We ran LDA on orthorhombic PdV in No. 51 and found that its cell volume per atom is 13 Å³ per atom.

When cubic CuMgPt₆ in No. 225 is calculated with GGA-PBEsol, the cell volume per atom is 15 Å³ per atom.

We ran MACE-MPA-0 (machine-learned potential) on hexagonal Al₃RuSc₃Sn₂ in No. 189 and found that its cell volume per atom is 20 Å³ per atom.

We ran HSE on monoclinic CCrN₂W₂ in No. 5 (at 5 GPa) and found that its cell volume per atom is 10 Å³ per atom.

We ran GGA-PBEsol on trigonal Co₂Ge₂LaZr in No. 164 and found that its cell volume per atom is 18 Å³ per atom.

When tetragonal Al₂AsSb in No. 123 is calculated with HSE, the cell volume per atom is 21 Å³ per atom.

We ran LDA on hexagonal Al₃CoLa₃Si₂ in No. 189 and found that its cell volume per atom is 20 Å³ per atom.

We ran r²SCAN on BaMoO4 in P21/m and found that its cell volume per atom is 17 Å³ per atom. Experiment gives BaMoO4 (I41/a) a volume of 16.67 Å³/atom (298 K, diffraction).